Simulation summary

| crystal | symmetry | system | theory | volume [Å³/atom] | observed |
|---|---|---|---|---|---|
| ErAsSe | Pnma | - | r²SCAN+rVV10 | 21 | - |
| RhCu3 | I4/mmm, tetragonal | - | r2SCAN | 12 | - |
| Pt5SnP | P4/mmm | - | r2SCAN | 16 | - |
| ruthenium monosulfide | F-43m, cubic | - | r2SCAN | 17 | - |
| Cs2TaI6 | Fm-3m | - | r²SCAN+rVV10 | 42 | - |
| pyrochlore lutetium titanate | - | - | r²SCAN+U | 11 | - |
| Ni5(PO4)4 | P-1, triclinic | - | r2SCAN | 11 | - |
| ZrNi3Ge2 | C2/m, monoclinic | - | PBEsol | 14 | - |
| V5CAs3 | P63/mcm | no spin | r2SCAN | 13 | - |
| CaSc2Te4 | R-3m, rhombohedral | - | r2SCAN | 32 | - |
| yttrium disilicide | P6/mmm, hexagonal | - | r2SCAN | 19 | volume 17.53 Å³/atom (diffraction) |
| TlGe3SbTe5 | Cm, monoclinic | - | HSE06 | 31 | - |